{"formula": "W3Cr5 intermetallic", "sg": "Cmm2", "xc": "PBEsol", "D(E) averaged from about 0.2 eV below to about 0.2 eV above E_F [states/eV per atom]": 0.704}
{"formula": "tungsten molybdenum oxide (WMoO6)", "sg": "P4mm", "case": "+0.8% [100] uniaxial strain", "xc": "MACE-MPA-0 (machine-learned potential)", "remark": "without LO-TO splitting", "maximum zone-center phonon frequency (no LO-TO splitting) [1/cm]": 957}
{"formula": "tritin tetranitride (Sn3N4)", "sg": "I-43d", "xc": "PBE", "bulk modulus B [GPa]": 81, "experiment": "Sn3N4 (γ, spinel, Fd-3m): bulk modulus = 149 GPa (equation of state)"}
{"formula": "K2AgRuF6", "sg": "Fm-3m", "xc": "SCAN", "remark": "doubtful: it includes the strain energy of another functional's geometry", "E_f [eV per atom]": -2.20}
{"formula": "RbNa5S6", "sg": "Amm2", "case": "+1.5% biaxial strain in the (010) plane", "xc": "SCAN", "calculated minimum vertical band gap [eV]": 2.112}
{"formula": "HfSnSeS3", "case": "two-dimensional crystal, in-plane uniaxial ε = -1.6%, ⊥ shortest lattice translation", "xc": "revPBE", "electron affinity χ [eV]": 6.00}
{"formula": "Ga3AlPSb3", "sg": "Cm", "xc": "PET-MAD-S 1.6 (machine-learned potential)", "wavenumber of the lowest-lying optical phonon at the Brillouin zone centre (negative if imaginary) [1/cm]": 50.25}
{"formula": "CuCo6Ni intermetallic", "sg": "Pm", "xc": "PET-OMat-S (machine-learned potential)", "atomic volume [Å^3/atom]": 11.0}
{"formula": "AgIn2", "sg": "I4/mcm", "xc": "PBEsol", "remark": "doubtful: it includes the strain energy of another functional's geometry", "total energy with respect to the I4/mmm structure [meV atom⁻¹]": 65.58}
{"formula": "bismuth oxyselenide (Bi2O2Se)", "sg": "R-3m", "xc": "optB88-vdW", "E_f [eV per atom]": -0.90, "experiment": "Bi2O2Se (I4/mmm): formation enthalpy = -437.7 kJ/mol (298 K, temperature dependence of measured decomposition pressure)"}
{"formula": "scandium orthoaluminate (ScAlO3)", "sg": "R3c", "xc": "GW (G₀W₀@PBEsol)", "calculated minimum vertical band gap [eV]": 7.486}
{"formula": "Si5Ge2Sn3", "sg": "Cm", "case": "+2% biaxial strain in the (001) plane", "xc": "PBEsol", "strain energy [meV atom⁻¹]": 6.977, "mean in-plane stress σ_∥ (positive = tensile) [GPa]": 2.317}
{"formula": "TbCo2Ni3 intermetallic", "sg": "Cmmm", "case": "biaxial ε_∥ = -2%, (100) plane", "xc": "PBEsol", "longest Tb bond length in the first coordination shell [angstrom]": 3.067, "strain component in the direction normal to (100) [%]": 1.883}
{"formula": "NiCo3 intermetallic", "sg": "Pm-3m", "xc": "r²SCAN", "atomic volume [Å^3/atom]": 10.7}
{"formula": "Cr6AlSiC4", "sg": "P-6m2", "xc": "PBE", "total magnetic moment per atom [Bohr magnetons per atom]": 0.41}
{"formula": "In3Se2S", "case": "sheet, +1% biaxial strain in its plane", "xc": "r²SCAN", "remark": "doubtful", "electron affinity χ [eV]": 4.48}